DFT results

LaPdAuSn2 [P4/nmm]; hybrid DFT (HSE06) (remark: doubtful: it includes the strain energy of another functional's geometry); formation energy per atom -0.9 eV per atom
C20H8S2 [P21/c], under 4 GPa pressure; DSH; calculated VBM–CBM gap 3.2 eV
LiBSe2 [I-42d]; DFT (r2SCAN); electron effective mass 0.40 m0
CdClI [P21/m], +3.6% axial strain in the [001] direction; r2SCAN+D3(BJ) (remark: doubtful); hole effective mass (harmonic mean over directions) 0.689 m0
Cd2Hg3S2Se3 [Cm], -1.2% biaxial strain in the (100) plane; hybrid DFT (HSE06); calculated E_g (direct) 0.625 eV
stannite Cu2CdGeTe4, shear strain of +3% between the [110] and [001] directions; N12; E(ε) − E(0) 2.203 meV per atom; shearing stress 0.852 GPa
Cs2TlAlCl6 [Fm-3m], +1.5% biaxial strain in the (111) plane, other dimensions held; hybrid DFT (HSE06); calculated VBM–CBM gap 4.9 eV
Cr2SSe2 [R-3m]; r2SCAN-L; net magnetization 1.2 μB/atom
KBe2F5 [C2]; DFT (PBEsol); mean atomic volume 13 A^3/atom
CdMnOS [Pmmn], parallel spins; hybrid DFT (HSE06); calculated VBM–CBM gap 0.0 eV
C4H3IN2 [Pnma]; rVV10; mean atomic volume 13 A^3/atom
BaMn2Pb2 [I4/mmm]; PBEsol+DMFT; maximum dynamically screened moment of a d shell in the paramagnetic state 3.684 Bohr magnetons; maximum instantaneous local moment of a d shell 3.787 Bohr magnetons
CuCr5Se8 [F-43m]; DFT (PBEsol); DOS within ~0.4 eV of E_F 0.303 states/eV per atom; spin polarisation in the vicinity of the Fermi level 91.85 %; largest on-site spin moment 3.297 Bohr magnetons
VRh [P4/mmm], under 9 GPa pressure; hybrid DFT (HSE06); mean atomic volume 13 A^3/atom; vs experiment: VRh (P4/mmm) at ambient pressure: volume 13.58 Å³/atom (diffraction)
Ca2CdPBi [Cmc21], -1.5% uniaxial strain along [100]; GW (G0W0@r2SCAN); calculated VBM–CBM gap 0.9 eV
MnFe5CoNi [Immm], biaxial ε_∥ = +3%, (001) plane; DFT (PBEsol); largest Fe–ligand distance in the first coordination shell 2.445 Å; lattice strain perpendicular to the (001) planes -3.468 %
C5H3ClN2O2 [P1], at 4 GPa; r2SCAN+D3(BJ); lowest photon energy hν with α ≥ 10 μm⁻¹ 2.647 eV; reflectivity at 589 nm 16.07 %; n at 589 nm 2.338; optical extinction coefficient at a wavelength of 589 nm 0.000; n at 193 nm 1.464; optical extinction coefficient at a wavelength of 193 nm 0.873
Fe6Pt5Ni [Immm], biaxial ε_∥ = -1%, (100) plane; DFT (r2SCAN); mean atomic volume 13 A^3/atom
Cd2AlNS2 [Cmc21]; hybrid DFT (HSE06); formation energy per atom -0.8 eV per atom
C6H16Al2Cl4N2 [P-1]; PET-OMAD-S+D3(BJ) (machine-learned potential); mean atomic volume 11 A^3/atom
CsIrF6 [R-3m], +0.75% axial strain in the [0001] direction; MN15-L; largest on-site spin moment 1.488 Bohr magnetons
ZrTiSnS6 [R3]; PET-MAD-S 1.6+D3(BJ) (machine-learned potential); G_VRH 23.17 GPa; modulus of elasticity (Hill average) 57.38 GPa; elastic modulus C11 125.8 GPa; elastic modulus C12 28.64 GPa; elastic modulus C13 12.90 GPa; elastic modulus C33 34.57 GPa
Y2InGaC2O2 [P3m1]; DFT (PBEsol); Debye temperature from elastic constants 493.7 K
Mn3Cu11 [C2/m]; SevenNet-l3i5 (machine-learned potential); G_VRH 38.42 GPa; modulus of elasticity (Hill average) 103.2 GPa; Hill-averaged Poisson ratio 0.344; polycrystalline longitudinal sound velocity 4.395 km/s; polycrystalline transverse sound velocity 2.146 km/s; Debye temperature from elastic constants 311.1 K